When MnCr2S4 (Fd-3m) is measured, the volume is 18.45 Å³/atom (diffraction). According to r²SCAN, spinel manganese thiochromite has a mean atomic volume of 18.4 Å³/atom. Experiment gives Yb (P63/mmc) a volume of 41.63 Å³/atom (diffraction). At the HSE06+D3 level, ytterbium (Fm-3m) shows a mean atomic volume of 37.9 Å³/atom. As measured, LiI (Fm-3m) has a volume of 27.00 Å³/atom (diffraction). At the HSE06+D3 level, cubic lithium iodide shows a mean atomic volume of 24.6 Å³/atom. Experiment gives USi3 (Pm-3m) a volume of 16.36 Å³/atom (diffraction). At the B3LYP level, uranium trisilicide (Pm-3m) shows a mean atomic volume of 17.4 Å³/atom. In the lab, Mn3B4 (Immm) shows a volume of 8.24 Å³/atom (diffraction). According to DFT-LDA, Mn3B4 (Immm) has a mean atomic volume of 7.5 Å³/atom. According to DFT-LDA, inyoite (CaB3O3(OH)5·4H2O) has a mean atomic volume of 7.5 Å³/atom. Measurements on Fe2MnSi (Fm-3m) find a volume of 10.92 Å³/atom (diffraction). According to vdW-DF2, Heusler Fe2MnSi has a mean atomic volume of 11.6 Å³/atom. Experimentally, SrBi2Nb2O9 (Cmc21) has a volume of 13.53 Å³/atom (diffraction). At the PBE+D3 level, SrBi2Nb2O9 (Cmc21) shows a mean atomic volume of 13.8 Å³/atom.